formula & symmetry & system & theory & remark & result & experimental value \\
\hline
orthorhombic Al6P5As & C222 & - & PBE0@PBE & - & calculated band gap 2.8 eV & - \\
trigonal Ga3P2As & P3m1 & - & GW (G₀W₀@PBE) & - & calculated band gap 1.8 eV & - \\
monoclinic Sc4InGaN6 & C2/m & - & GGA-PBE & - & lattice constant a 16.43 Å; lattice constant b 3.210 Å; lattice constant c 5.567 Å; density 5.389 g/cm³; mean distance to the nearest neighbour 2.227 Å; β of the conventional cell 109.8 ° & - \\
tetragonal cesium superoxide & I4/mmm & +1% equibiaxial strain in (001) & DFT-LDA & - & volume 21 Å³/atom & unstrained CsO2 (I4/mmm): volume 24.55 Å³/atom (diffraction) \\
trigonal GeSc4Te7 & P-3m1 & -0.8% equibiaxial strain in (0001) & vdW-DF-cx & - & mean electron effective mass 0.62 m_e & - \\
trigonal CuCrTe2 & P-3m1 & - & PET-OMat-S (machine-learned potential) & - & lowest optical phonon at the zone centre (negative if imaginary) 57.99 cm⁻¹ & - \\
trigonal Zn4TeSSe2 & P3m1 & -1% equibiaxial strain in (0001) & DFT-LDA & doubtful: the gap is so narrow that the bands may be inverted & hole mass (harmonic mean over directions) 0.255 m_e & - \\
trigonal CrPCl & P3m1 & - & rev-vdW-DF2 & doubtful & hole mass (harmonic mean over directions) 3.266 m_e & - \\
tetragonal hafnium silicate & I41md & P = 20 GPa & r²SCAN & - & calculated band gap 4.1 eV & HfSiO4 (amorphous) at ambient pressure: band gap 6.0 eV \\
wurtzite CdTe & P63mc & +1% biaxial strain in the (0001) plane & GGA-PBE & - & lowest optical phonon at the zone centre (negative if imaginary) 29.03 cm⁻¹ & - \\
hexagonal HfMo2N3 & P-6m2 & biaxially strained by +2.4% in the (0001) plane, cell otherwise fixed & PET-MAD-S 1.6 (machine-learned potential) & - & energy relative to the unstrained cell 21.77 meV/atom; mean in-plane stress, positive in tension 13.07 GPa & - \\
tetragonal Ti2GaAl & P4/mmm & - & GGA-PBEsol & - & density of states within about 0.2 eV of the Fermi level 0.793 states/eV per atom & - \\
cubic NdVO3 & Pm-3m & P = 6 GPa & GGA-PBEsol & - & lattice constant a 3.770 Å; density 7.535 g/cm³; mean distance to the nearest neighbour 2.041 Å; shortest distance from Nd to its first shell of neighbours 2.666 Å; longest distance from Nd to its first shell of neighbours 2.666 Å; change in volume -2.626 % & NdVO3 (Pm-3m) at ambient pressure: a = 3.89 Å (diffraction); NdVO3 (perovskite, Pnma) at ambient pressure: density 6.868 g/cm³ (from unit-cell volume) \\
cubic SrCaSn2O6 & Fm-3m & P = 7.5 GPa & revTPSS & - & mean electron effective mass 0.23 m_e & - \\
trigonal In2Ga2Se3Te & P3m1 & - & r2SCAN+D3(BJ) & - & calculated band gap 0.7 eV & - \\
rhombohedral Zn5SSe4 & R3m & -0.5% equibiaxial strain in (0001) & GGA-PBEsol & - & mean electron effective mass 0.11 m_e & - \\